## mäkinenite (NiSe)
r²SCAN+rVV10 results
remark: the magnetic order is undecided
net magnetization: 0.00 μB/atom

## TaN (space group C2/m), no spin
r²SCAN results
mean atomic volume: 11.4 Å³/atom
measured: TaN (P6/mmm): volume 11.31 Å³/atom (diffraction)

## Mg₂FeGaMo₂O₈ (space group Imm2)
r²SCAN+U results
ΔEf: -2.27 eV per atom

## MnFeF₅ (space group Cmcm)
r²SCAN+U results
mean atomic volume: 13.4 Å³/atom

## SbAsTe2Se (space group R3m)
r²SCAN+rVV10 results
net magnetization: 0.00 μB/atom

## Sc₂O₃ (space group C2/m)
r²SCAN results
ΔEf: -3.78 eV per atom
measured: Sc2O3 (Ia-3): formation enthalpy -1906.7 kJ/mol (298 K)

## BaIn₂Ge₆As₂ (space group R-3m), (01-18) surface
r²SCAN results
γ_surf: 0.77 J/m2

## NiGaO₃ (space group R3m)
r²SCAN+U results
ΔEf: -1.45 eV per atom